Calculated properties

chalcostibite CuSbS$_{2}$ [Pnma, no. 62] was studied in DFT-r2SCAN, where its minimum direct band gap in r2SCAN (starting point of the model) equals 1.06 eV. Experiment gives it a smallest direct gap of 1.45 eV (powder, diffuse reflectance). Ba$_{3}$(BO$_{3}$)As [P6$_{3}$/mmc, no. 194] was studied in DFT-r2SCAN, where its minimum direct band gap in r2SCAN (starting point of the model) equals 2.03 eV.